Computed values

## Bi1 Br1 Se1 in P6_3mc, hexagonal, isolated sheet, thickness 1 layer
PBEsol+D3(BJ) results
calculated smallest valence-to-conduction band gap at the same k-point: 1.863 eV
measured: Bi1 Br1 Se1 (Pnma): smallest direct gap = 1.54 eV (film, room-temperature photoluminescence peak)

## (100) ordered Cd0.2Zn0.8Te surface in I-4, tetragonal, 19.4 Å thick film
HISS+SOC results
calculated smallest valence-to-conduction band gap at the same k-point: 2.143 eV

## (11-20) Be1 Cs4 P2 surface in R-3m, rhombohedral, 12.0 Å thick film
DFT-HSE06 results
calculated smallest valence-to-conduction band gap at the same k-point: 1.086 eV

## KScTi2O6 in C2/c, (001) surface, 5.9 Å film
DFT-HSE06 results
calculated smallest valence-to-conduction band gap at the same k-point: 5.281 eV